Simulation summary

Compound & Symmetry & Case & Theory & Remark & Result & measured \\
\hline
WNbO₄ & Cmmm & ε_biax = -0.8% in the (100) plane & DFT (LDA) & - & average DOS within approximately ±0.2 eV of the Fermi level 0.456 states/eV per atom; E_strain 3.457 meV per atom; average of the two in-plane principal stresses (tension taken as positive) -5.837 GPa & - \\
cubic perovskite PbSnO3 & Pm-3m & - & DFT (PBE) & - & formation enthalpy -1.33 eV per atom & - \\
layered perovskite TiSr₂O₄ & - & - & DFT (PBE) & - & theoretical direct band gap 2.163 eV & - \\
SnNbCa₂O₆ & I4/m & - & DFT (r2SCAN) & - & average volume per atom 12.7 Å³/atom & - \\
B₅N₃As₂ & R3m & - & SCAN & doubtful: it includes the strain energy of another functional's geometry & formation enthalpy -0.14 eV per atom & - \\
AlIn₂Sb₂As & P3m1 & +2.4% (0001) biaxial strain, out-of-plane dimension fixed & DFT (r2SCAN) & without LO-TO splitting & highest phonon wavenumber at q = 0 (without LO–TO splitting) 336 1/cm & - \\
PtCs₂C₂ & P3̄m1 & uniaxial strain ε = +1.5% along [0001] & DFT (PBE) & - & average volume per atom 30.5 Å³/atom & unstrained PtCs2C2 (P-3m1): volume = 28.71 Å³/atom (diffraction) \\
LiZnAuSn & F-43m & - & DFT (LDA) & - & average DOS within approximately ±0.2 eV of the Fermi level 0.228 states/eV per atom & - \\